Computed values

Formula	Space group	Case	experimental value	Functional	Average volume per atom [Å3/atom]
MgHf4TiNi6	Imm2	+1% biaxial strain in the (001) plane	-	r²SCAN	15.3
orthorhombic TiCo2B4	Immm	-	-	PET-OMat-S (machine-learned potential)	8.1
TaW2N3	R32	-	-	PET-MAD-S 1.6 (machine-learned potential)	10.4
monoclinic Hf2IrSi2	C2/m	4 GPa	-	r²SCAN	16.1
inverse Heusler Fe2CoGe	-	-	-	r²SCAN	11.6
tetragonal NiPdAuZn3	I4/mmm	biaxial ε∥ = +1.5%, (110) plane	-	r²SCAN	13.9
Cs2InSb	P21/m	+1% uniaxial strain along [010]	-	r²SCAN	49.9
monoclinic RbUO3Cl	P2_1/m	ε_[100] = +3%, uniaxial	unstrained RbUO3Cl (P21/m): volume = 20.88 Å³/atom (296 K, diffraction)	PET-OMat-S (machine-learned potential)	22.5
tetragonal Rh4Cu2In2BC	I4/mmm	-	-	GGA-PBEsol	13.2
trigonal Mg6SeS2Te3	P31m	-	-	r²SCAN+D4	28.1
rhombohedral Hg3Zn4Te7	R3m	-	-	BEEF-vdW	33.6
MnAu6Ag2	C2/m	+2.4% biaxial strain in the (100) plane	-	GGA-PBEsol	17.0